La3Ta2N6 (I4/mmm): theory against experiment

Lattice constant a: calculated: r2SCAN meta-GGA 4.07 Å | expt.: 4.067 Å (293 K, diffraction)
Volume: calculated: optB86b-vdW 15.08 Å³/atom; GGA-PBEsol 14.85 Å³/atom; r2SCAN meta-GGA 15.19 Å³/atom; PET-MAD-S 1.6 (machine-learned potential) 15.17 Å³/atom; GGA-PBE 15.32 Å³/atom | expt.: 15.38 Å³/atom (293 K, diffraction)
Lattice constant c: calculated: r2SCAN meta-GGA 20.18 Å | expt.: 20.451 Å (293 K, diffraction)